## Ga1 Ge1 [F$\bar{4}$3m, cubic], lattice parameters set to SnGe values
DFT (LDA) results
elastic tensor component C$_{44}$: 13.48 GPa

## Ba3 Nb2 O9 Zr1 [P4/mmm, tetragonal]
MACE-MPA-0 (machine-learned potential) results
elastic tensor component C$_{44}$: 61.85 GPa
isotropic Poisson ratio (VRH): 0.289
v$_{L}$ (polycrystal): 6.372 km/s
v$_{t}$ (polycrystal): 3.470 km/s
θ$_{D}$^el: 470.6 K

## Zr12MnCoTe4 [P-62m]
SevenNet-0 (machine-learned potential) results
elastic tensor component C$_{44}$: 34.85 GPa

## Al1 Ga1 O6 Sc2 [P$\bar{6}$m2, hexagonal]
SevenNet-l3i5 (machine-learned potential) results
elastic tensor component C$_{44}$: 112.6 GPa

## CsCl-type YZn
DFT (LDA) results
elastic tensor component C$_{44}$: 49.14 GPa
isotropic Poisson ratio (VRH): 0.311
v$_{L}$ (polycrystal): 4.145 km/s
v$_{t}$ (polycrystal): 2.170 km/s
θ$_{D}$^el: 263.6 K
expt.: C44 = 47.3 GPa (single crystal, single-crystal measurement), Debye temperature = 307 K (from the elastic constants, on a single crystal)

## As1 Bi1 Ga2 [P3m1, trigonal]
MACE-MPA-0 (machine-learned potential) results
elastic tensor component C$_{44}$: 15.66 GPa
isotropic Poisson ratio (VRH): 0.325
v$_{L}$ (polycrystal): 3.247 km/s
v$_{t}$ (polycrystal): 1.652 km/s
θ$_{D}$^el: 180.2 K

## Hf3Zr2N5 [R-3m]
MACE-MPA-0 (machine-learned potential) results
elastic tensor component C$_{44}$: 151.4 GPa
isotropic Poisson ratio (VRH): 0.287
v$_{L}$ (polycrystal): 6.306 km/s
v$_{t}$ (polycrystal): 3.444 km/s
θ$_{D}$^el: 500.9 K

## Se1 Sn2 Te1 [R$\bar{3}$m, rhombohedral]
DFT-PBEsol results
elastic tensor component C$_{44}$: 50.53 GPa
isotropic Poisson ratio (VRH): 0.247
v$_{L}$ (polycrystal): 3.790 km/s
v$_{t}$ (polycrystal): 2.196 km/s
θ$_{D}$^el: 237.2 K

## wurtzite aluminum antimonide [P6$_{3}$mc, hexagonal]
MACE-MPA-0+D3(BJ) (machine-learned potential) results
elastic tensor component C$_{44}$: 22.42 GPa
isotropic Poisson ratio (VRH): 0.318
Vickers hardness (empirical model): 3.693 GPa
v$_{L}$ (polycrystal): 4.634 km/s
v$_{t}$ (polycrystal): 2.393 km/s
θ$_{D}$^el: 259.9 K
expt.: AlSb (F-43m): Poisson's ratio = 0.268 (isotropic average of measured elastic constants), longitudinal speed of sound = 4.91 km/s, transverse speed of sound = 2.84 km/s, Debye temperature = 292 K; AlSb (sphalerite, F-43m): microindentation hardness = 400 kgf/mm² (50 g load)

## hcp cadmium
SevenNet-l3i5 (machine-learned potential) results
elastic tensor component C$_{44}$: 1.95 GPa
isotropic Poisson ratio (VRH): 0.430
v$_{L}$ (polycrystal): 2.144 km/s
v$_{t}$ (polycrystal): 0.752 km/s
θ$_{D}$^el: 89.42 K
expt.: C44 = 18.5 GPa (hexagonal, single crystal, 293 K, ultrasonic), Poisson's ratio = 0.29 (hcp), longitudinal speed of sound = 2.78 km/s (bulk (plate) velocity), transverse speed of sound = 1.5 km/s (293 K, isotropic solid), Debye temperature = 209 K (A3)

## HgZnSSe [R3m]
DFT-PBE results
remark: doubtful
elastic tensor component C$_{44}$: 17.93 GPa
isotropic Poisson ratio (VRH): 0.339
v$_{L}$ (polycrystal): 3.510 km/s
v$_{t}$ (polycrystal): 1.734 km/s
θ$_{D}$^el: 198.0 K

## Si5 Sn3 [P3m1, trigonal]
PET-MAD-S 1.6 (machine-learned potential) results
elastic tensor component C$_{44}$: 28.91 GPa